DFT results

CrBaF₅ (space group C2/c, #15); r2SCAN+rVV10; magnetization M 0.00 Bohr magnetons per atom
RhPtBi3Sb (space group C2/m), no spin; r2SCAN; bulk modulus B0 39 GPa
VCoO₄ (space group C2, #5); r2SCAN+U; E_form -1.74 eV atom⁻¹
KTl3CrF5 (space group R32); r2SCAN+U; magnetization M 0.00 Bohr magnetons per atom
IrBa₂O₄ (space group I4/mmm, #139); r2SCAN; ρ_calc 8.19 g/cm3; formation energy with respect to competing phases 7 meV per atom; energy of cohesion 5.35 eV atom⁻¹; density of states at the Fermi level 0.38 per eV per atom
Tl-1212 Cu₂PrBa₂TlO₇; r2SCAN; E_form -2.01 eV atom⁻¹
Be₃Li₈Ge₄O₁₅ (space group Cmc2₁, #36); r2SCANh; atomic volume 8.0 Å3/atom
Ca2HgAs2 (space group Cmc21); HSE06; theoretical electronic band gap 0.88 eV
Ag₂RaS₂ (space group I4₁/amd, #141); r2SCAN+rVV10; theoretical electronic band gap 2.50 eV
LaTlOSe (space group C2/m, #12); r2SCAN; E_form -2.19 eV atom⁻¹
YRbSe₂ (space group P6₃/mmc, #194); r2SCAN; magnetization M 0.00 Bohr magnetons per atom
Ru₃LuB₂ (space group P6/mmm, #191); PBE; ρ_calc 10.60 g/cm3; formation energy with respect to competing phases -14 meV per atom; energy of cohesion 6.61 eV atom⁻¹; density of states at the Fermi level 0.61 per eV per atom
KNaB₂F₈ (space group R3̄, #148); HSE06; E_form -3.13 eV atom⁻¹
CoWSi (space group Ama2, #40); r2SCAN (remark: the magnetic order is undecided); magnetization M 0.05 Bohr magnetons per atom
Ga₂Hg₂Sm (space group I4/mmm, #139); PBEsol; PBEsol Eg of the non-f bands at the Hubbard-I valence 0.0 eV
VO (vanadium monoxide) (space group Amm2, #38); r2SCAN; atomic volume 9.7 Å3/atom [experiment: VO (Fm-3m): volume = 8.74 Å³/atom (diffraction)]